DFT results

Calculations on L10 AuCu with r2SCAN meta-GGA yield a V/N of 14.6 A^3/atom. Measurements on it find a volume of 14.39 Å³/atom (diffraction).

With PET-OMat-S (machine-learned potential), we obtain for RbCaVI6 (space group P312) a V/N of 47.0 A^3/atom.

Calculations on KHBr2 (space group No. 140) with WC yield a V/N of 27.3 A^3/atom.

Calculations on Zr2TeSe3 (space group No. 8) with HSE06 hybrid DFT yield a V/N of 22.5 A^3/atom.

Calculations on Ta5Ru7 (space group P-3m1) with DFT (PBEsol) yield a V/N of 15.5 A^3/atom.

With DFT (PBEsol), we obtain for IrPt3 (space group No. 129) a V/N of 14.8 A^3/atom.

With MACE-MPA-0 (machine-learned potential), we obtain for Y6BiSb2O6 (space group No. 69) a V/N of 20.0 A^3/atom.

Calculations on Pd5PbBi (space group No. 123) with DFT (PBEsol) yield a V/N of 18.1 A^3/atom.

With PET-OMAD-S (machine-learned potential), we obtain for Ca3Mg2In3 (space group No. 71) a V/N of 25.7 A^3/atom.

With PET-OMat-S (machine-learned potential), we obtain for RbCrSe2 (space group R-3m) a V/N of 25.3 A^3/atom.

Calculations on LaPS (space group No. 62) with PET-OMAD-S+D3(BJ) (machine-learned potential) yield a V/N of 21.8 A^3/atom.

Calculations on LaPt2Zn2 (space group I4/mmm) with PET-OMAD-S (machine-learned potential) yield a V/N of 19.1 A^3/atom.